LiSn2I5 (C2), -1% uniaxial strain along [100]
functional: r2SCAN meta-GGA
length of lattice vector a: 14.01 Å
b: 6.351 Å
cell parameter along the c axis: 9.951 Å
density ρ: 4.566 g/cm3
average distance from each atom to its closest neighbor: 2.995 Å
shortest I–X distance (X in the first shell): 2.892 Å

RbS4TlY2 (No. 187)
functional: HSE06 hybrid DFT
length of lattice vector a: 4.037 Å
cell parameter along the c axis: 15.18 Å
density ρ: 4.619 g/cm3
average distance from each atom to its closest neighbor: 2.891 Å

Ba2V3O9 (P21)
functional: r2SCAN meta-GGA
length of lattice vector a: 8.315 Å
b: 5.897 Å
cell parameter along the c axis: 9.350 Å
density ρ: 4.547 g/cm3
average distance from each atom to its closest neighbor: 1.835 Å
angle between the a and c axes of the conventional cell: 114.4 degrees
expt.: a = 8.117, b = 5.97, c = 9.29 Å (single crystal, single-crystal diffraction, on the paper's own axes)

B4CO4 (I-4)
functional: r2SCAN meta-GGA
length of lattice vector a: 5.707 Å
cell parameter along the c axis: 3.695 Å
density ρ: 3.291 g/cm3
average distance from each atom to its closest neighbor: 1.504 Å
shortest B–X distance (X in the first shell): 1.497 Å
distance from B to its farthest first-shell neighbor: 1.562 Å

TaOCl2Br (C2/m)
functional: r2SCAN+D3(BJ)
length of lattice vector a: 13.10 Å
b: 3.802 Å
cell parameter along the c axis: 11.34 Å
density ρ: 4.785 g/cm3
average distance from each atom to its closest neighbor: 2.215 Å
angle between the a and c axes of the conventional cell: 121.3 degrees

Li3Se2TaTe2 (No. 35), ε_[010] = +0.75%, uniaxial
functional: r2SCAN meta-GGA
length of lattice vector a: 8.754 Å
b: 9.529 Å
cell parameter along the c axis: 6.445 Å
density ρ: 3.799 g/cm3
average distance from each atom to its closest neighbor: 2.530 Å
shortest Li–X distance (X in the first shell): 2.595 Å

MgCN2 (R-3m)
functional: r2SCAN meta-GGA
length of lattice vector a: 3.255 Å
cell parameter along the c axis: 14.13 Å
density ρ: 2.472 g/cm3
average distance from each atom to its closest neighbor: 1.467 Å
shortest N–X distance (X in the first shell): 1.226 Å
distance from N to its farthest first-shell neighbor: 1.226 Å
expt.: a = 3.273, c = 14.128 Å (powder X-ray diffraction)

Rh4W (No. 139)
functional: r2SCAN meta-GGA
length of lattice vector a: 2.718 Å
cell parameter along the c axis: 19.16 Å
density ρ: 13.96 g/cm3
average distance from each atom to its closest neighbor: 2.677 Å

CsO2Tl (No. 166)
functional: r2SCAN meta-GGA
length of lattice vector a: 3.551 Å
cell parameter along the c axis: 20.11 Å
density ρ: 8.373 g/cm3
average distance from each atom to its closest neighbor: 2.515 Å
shortest Tl–X distance (X in the first shell): 2.350 Å
distance from Tl to its farthest first-shell neighbor: 2.350 Å
expt.: a = 3.39, c = 20.8 Å (α-NaFeO2 type)

strontium zirconium trioxide (No. 148)
functional: r2SCAN meta-GGA
length of lattice vector a: 5.689 Å
cell parameter along the c axis: 16.04 Å
density ρ: 5.028 g/cm3
average distance from each atom to its closest neighbor: 2.139 Å
Sr–neighbour distance averaged over the 6 closest atoms: 2.533 Å
expt.: SrZrO3 (Pnma): density = 5.48 g/cm³

CdSSeZn (No. 25)
functional: r2SCAN meta-GGA
length of lattice vector a: 4.029 Å
b: 4.079 Å
cell parameter along the c axis: 5.830 Å
density ρ: 5.006 g/cm3
average distance from each atom to its closest neighbor: 2.436 Å
shortest Se–X distance (X in the first shell): 2.457 Å

AuBaH3 (No. 160)
functional: HSE06 hybrid DFT
length of lattice vector a: 5.858 Å
cell parameter along the c axis: 8.303 Å
density ρ: 6.809 g/cm3
average distance from each atom to its closest neighbor: 1.933 Å

Be2Hg2STe3 (No. 25), (001) in-plane biaxial strain of -1%
functional: HSE06 hybrid DFT
length of lattice vector a: 4.061 Å
b: 4.126 Å
cell parameter along the c axis: 12.29 Å
density ρ: 6.726 g/cm3
average distance from each atom to its closest neighbor: 2.503 Å
shortest Hg–X distance (X in the first shell): 2.579 Å

Al3NPAs (Imm2), -3% biaxial strain in the (001) plane
functional: r2SCAN meta-GGA
length of lattice vector a: 3.567 Å
b: 3.570 Å
cell parameter along the c axis: 15.66 Å
density ρ: 3.345 g/cm3
average distance from each atom to its closest neighbor: 2.162 Å
shortest N–X distance (X in the first shell): 2.003 Å

Ba3NbO9Sn2 (No. 164)
functional: r2SCAN meta-GGA
length of lattice vector a: 5.905 Å
cell parameter along the c axis: 7.260 Å
density ρ: 6.714 g/cm3
average distance from each atom to its closest neighbor: 2.219 Å

CsAsF6 (R-3m)
functional: DFT (PBEsol)
remark: doubtful
length of lattice vector a: 5.709 Å

HgSnS (P3m1)
functional: DFT (PBEsol)
length of lattice vector a: 4.008 Å
cell parameter along the c axis: 5.306 Å
density ρ: 7.906 g/cm3
average distance from each atom to its closest neighbor: 2.807 Å
Sn–neighbour distance averaged over the 6 closest atoms: 2.888 Å

Cu2MnS4Zr (No. 42)
functional: DFT (PBEsol)
length of lattice vector a: 7.630 Å
b: 7.644 Å
cell parameter along the c axis: 10.65 Å
density ρ: 4.295 g/cm3
average distance from each atom to its closest neighbor: 2.303 Å

MgSe2Te2Zn3 (No. 156)
functional: HSE06 hybrid DFT
length of lattice vector a: 4.226 Å
cell parameter along the c axis: 14.01 Å
density ρ: 4.856 g/cm3
average distance from each atom to its closest neighbor: 2.553 Å
shortest Te–X distance (X in the first shell): 2.630 Å
distance from Te to its farthest first-shell neighbor: 2.793 Å

CuPt3 (No. 194)
functional: r2SCAN meta-GGA
length of lattice vector a: 5.423 Å
cell parameter along the c axis: 4.549 Å
density ρ: 18.60 g/cm3
average distance from each atom to its closest neighbor: 2.699 Å

GeSi9 (I-4)
functional: DFT (PBEsol)
length of lattice vector a: 8.626 Å
cell parameter along the c axis: 5.456 Å
density ρ: 2.662 g/cm3
average distance from each atom to its closest neighbor: 2.357 Å

anatase titanium(IV) oxide
functional: r2SCAN meta-GGA
length of lattice vector a: 3.778 Å
cell parameter along the c axis: 9.584 Å
density ρ: 3.878 g/cm3
average distance from each atom to its closest neighbor: 1.933 Å
shortest Ti–X distance (X in the first shell): 1.933 Å
distance from Ti to its farthest first-shell neighbor: 1.986 Å
expt.: a = 3.78, c = 9.51 Å (anatase, 300 K), density = 3.84 g/cm³ (anatase, specific gravity)

zinc silicon nitride (No. 156), ε_[11-20] = +0.75%, uniaxial
functional: r2SCAN meta-GGA
length of lattice vector a: 3.044 Å
cell parameter along the c axis: 5.215 Å
density ρ: 4.795 g/cm3
average distance from each atom to its closest neighbor: 1.776 Å
shortest Si–X distance (X in the first shell): 1.645 Å
distance from Si to its farthest first-shell neighbor: 1.645 Å

GaB2N2P (P3m1)
functional: r2SCAN+rVV10
length of lattice vector a: 2.676 Å
cell parameter along the c axis: 20.64 Å
density ρ: 3.901 g/cm3
average distance from each atom to its closest neighbor: 1.798 Å

TiP-type ZrAs (P63/mmc), at 10 GPa
functional: r2SCAN meta-GGA
length of lattice vector a: 3.732 Å
cell parameter along the c axis: 12.68 Å
density ρ: 7.216 g/cm3
average distance from each atom to its closest neighbor: 2.646 Å
shortest Zr–X distance (X in the first shell): 2.615 Å
distance from Zr to its farthest first-shell neighbor: 2.737 Å
expt.: ZrAs (P63/mmc) at ambient pressure: a = 3.805 Å (powder X-ray diffraction)

Al4CdSSb4 (No. 160)
functional: HSE06 hybrid DFT
length of lattice vector a: 4.336 Å
cell parameter along the c axis: 52.70 Å
density ρ: 4.292 g/cm3
average distance from each atom to its closest neighbor: 2.583 Å

CoLa2NiRh2 (No. 12), ε_[010] = +0.8%, uniaxial
functional: r2SCAN meta-GGA
length of lattice vector a: 8.872 Å
b: 5.546 Å
cell parameter along the c axis: 5.137 Å
density ρ: 9.601 g/cm3
average distance from each atom to its closest neighbor: 2.713 Å
shortest Co–X distance (X in the first shell): 2.569 Å

RuTa (No. 65)
functional: r2SCAN meta-GGA
length of lattice vector a: 6.123 Å
b: 6.787 Å
cell parameter along the c axis: 3.029 Å
density ρ: 14.88 g/cm3
average distance from each atom to its closest neighbor: 2.703 Å
Ta–neighbour distance averaged over the 14 closest atoms: 2.925 Å
expt.: RuTa (L1_0, P4/mmm): density = 14.83 g/cm³

KCuO (I4/mmm)
functional: HSE06 hybrid DFT
length of lattice vector a: 9.357 Å
cell parameter along the c axis: 5.507 Å
density ρ: 3.268 g/cm3
average distance from each atom to its closest neighbor: 2.129 Å
expt.: a = 9.35, c = 5.44 Å (diffraction); KCuO (KAgO type, I-4m2): density = 3.32 g/cm³ (X-ray density)

InTaZr2 (No. 123)
functional: DFT (PBEsol)
length of lattice vector a: 3.509 Å
cell parameter along the c axis: 6.690 Å
density ρ: 9.637 g/cm3
average distance from each atom to its closest neighbor: 2.966 Å

LiO (P-6m2), at 4 GPa
functional: r2SCAN meta-GGA
length of lattice vector a: 3.044 Å
cell parameter along the c axis: 3.880 Å
density ρ: 2.447 g/cm3
average distance from each atom to its closest neighbor: 1.773 Å
shortest Li–X distance (X in the first shell): 1.917 Å
distance from Li to its farthest first-shell neighbor: 2.114 Å
expt.: LiO (P63/mmc) at ambient pressure: density = 2.297 g/cm³

InO6Sr2Ta (No. 12)
functional: DFT (PBEsol)
length of lattice vector a: 9.901 Å
b: 5.736 Å
cell parameter along the c axis: 5.777 Å
density ρ: 7.037 g/cm3
average distance from each atom to its closest neighbor: 2.102 Å
angle between the a and c axes of the conventional cell: 125.3 degrees